First-principles data

Zr$_2$N (space group No. 136) / PBEsol / mean atomic volume 16 Å³/atom
Mn$_2$ZrSnO$_6$ (space group No. 146) / rigid-ion Morse (force field) (remark: not the ground state) / mean atomic volume 12 Å³/atom
Si$_7$C (space group No. 215) / Tersoff (force field) / mean atomic volume 17 Å³/atom
L12 Pd$_3$Au / PBE / mean atomic volume 16 Å³/atom
Ti2InC (space group P63/mmc) / PBEsol / mean atomic volume 15 Å³/atom
Sb$_4$SeS$_3$I$_4$ (space group No. 6) / PBE+D3 / mean atomic volume 31 Å³/atom
GaB2N3 (space group Imm2) / PBEsol / mean atomic volume 7 Å³/atom
K$_2$H$_4$PN (space group No. 6) / PBE / mean atomic volume 19 Å³/atom
AlGaO$_3$ (space group No. 161) / PBEsol / mean atomic volume 9 Å³/atom
GaBAl$_6$N$_8$ (space group No. 8) / PET-OMAD-S (machine-learned potential) / mean atomic volume 10 Å³/atom
Zn2AsBr (space group P2) / PBEsol / mean atomic volume 22 Å³/atom
Pd$_2$SnGe (space group No. 31) / LDA / mean atomic volume 17 Å³/atom
monoclinic W2TeSSe2 (space group Pm, monoclinic) / rev-vdW-DF2 / mean atomic volume 21 Å³/atom
HgTe (space group No. 216) / r2SCAN / mean atomic volume 36 Å³/atom [experiment: volume 33.85 Å³/atom (diffraction)]
AgCrSeTe (space group R3m) / LDA / mean atomic volume 21 Å³/atom
Ga$_2$ScAlO$_6$ (space group No. 1) / SevenNet-0 (machine-learned potential) / mean atomic volume 11 Å³/atom
KSbO$_3$ (space group No. 148) / PBE / mean atomic volume 16 Å³/atom [experiment: volume 15.11 Å³/atom (diffraction)]
MgGeO$_3$ (space group No. 12) / PBEsol / mean atomic volume 11 Å³/atom [experiment: MgGeO3 (C2/c): volume 10.88 Å³/atom (293 K, diffraction)]
Al$_2$In$_2$AsSb$_3$ (space group No. 38) / PET-OMAD-S (machine-learned potential) / mean atomic volume 30 Å³/atom
Ga$_3$AlN$_4$ (space group No. 6) / r2SCAN+D3(BJ) / mean atomic volume 11 Å³/atom
PbCdTe$_2$ (space group No. 166) / PET-MAD-S 1.6 (machine-learned potential) / mean atomic volume 31 Å³/atom
NaLi$_3$Ga$_4$S$_8$ (space group No. 81) / PBEsol / mean atomic volume 21 Å³/atom
Ti4CrWN6 (space group C2/m) / PBE / mean atomic volume 10 Å³/atom
Ga8Te2Se3S3 (space group P3m1) / PET-OMat-S+D3(BJ) (machine-learned potential) / mean atomic volume 25 Å³/atom
Ru$_2$GeSi (space group No. 4) / PBE / mean atomic volume 14 Å³/atom
NaLiTaNbO$_6$ (space group No. 146) / LDA / mean atomic volume 11 Å³/atom
Si2GeO6 (space group C2) / SevenNet-0+D3(BJ) (machine-learned potential) / mean atomic volume 13 Å³/atom
CaGa$_2$P$_2$ (space group No. 194) / PET-MAD-S 1.6+D3(BJ) (machine-learned potential) / mean atomic volume 21 Å³/atom
TiRuNb$_2$O$_8$ (space group No. 21) / MACE-MPA-0 (machine-learned potential) / mean atomic volume 13 Å³/atom
Hf$_3$P$_2$Se$_3$ (space group No. 189) / PBE / mean atomic volume 21 Å³/atom
NbPt$_2$ (space group No. 71) / MACE-MPA-0 (machine-learned potential) / mean atomic volume 16 Å³/atom [experiment: volume 15.60 Å³/atom (diffraction)]
CsK$_4$ (space group No. 12) / r2SCAN / mean atomic volume 85 Å³/atom